formula, symmetry, case, method, calculated band gap [eV], experimental value
YSc4AlIn2N8, Pm, -, HSE06, 1.99, -
Ge3Sn, P-3m1, -, PBE+D3(BJ), 0.00, -
Mg2SSe, P3m1, "(11-20) surface plane, 10.4 Å film", PW91, 3.02, -
BeZn2S3, P3m1, "(11-20) surface plane, 3.7 Å film", HSE06@PBE, 4.57, -
Zn4Sn2SiGeN8, P1, -, PBE+D3, 1.43, -
LaY2ScO6, R3, -, HSE06, 5.89, -
magnesium oxide (MgO), -, -, PBE0@PBE, 6.92, band gap = 7.8 eV (magnesia)
titanium orthosilicate (TiSiO4), Cmmm, -, PBE, 1.12, -
zinc-blende SiGe, -, "(1 1 0) surface plane, 7.9 Å film, hydrogen-capped", HSE06@PBE, 1.87, "Si0.5Ge0.5 (alloy, amorphous): optical gap = 1.45 eV (film, hydrogenated a-Si,Ge:H, about 50 at.% Ge, glow discharge, Tauc plot)"
tungsten mononitride (WN), P63mc, -, PW91, 0.00, -
YGaO3, R32, -, revPBE, 2.94, -
Nb2SiC, P4/mmm, -, PBEsol, 0.00, -
monoclinic GaAlO3, C2/m, -, LDA, 3.32, "GaAlO3 (alloy, R-3c): band gap = 6.45 eV (film, XPS energy-loss onset)"
BiSbS3, R3m, "ultrathin sheet, 2 layers", PBE, 0.62, -
β-quartz GeO2, P6222, -, HSE06, 5.15, "GeO2 (rutile, P42/mnm): band gap = 4.68 eV"
theta-alumina, -, "(1 0 0) surface plane, 5.8 Å film", PBE0@PBE, 6.72, "bulk Al2O3 (θ, C2/m): band gap = 7.4 eV"
Zn6SeTe5, P1, -, HSE06@PBE, 2.01, -
β-Ge3N4, P63/m, -, PBE0@PBE, 4.34, -
PtPd3Si3Ge, Cc, -, r2SCAN, 0.00, -
TiNbSi4, F222, "(1 1 0) surface plane, 4.1 Å film", LDA, 0.00, -
SnSiO4, Cmmm, "(010) surface, 9.8 Å film", PBEsol, 1.20, -
PtCdPb, F-43m, -, PBEsol, 0.00, -
Co3Al4, C2/m, -, PBE, 0.00, -
Nb4TiN5, I4/mmm, -, PBE, 0.00, -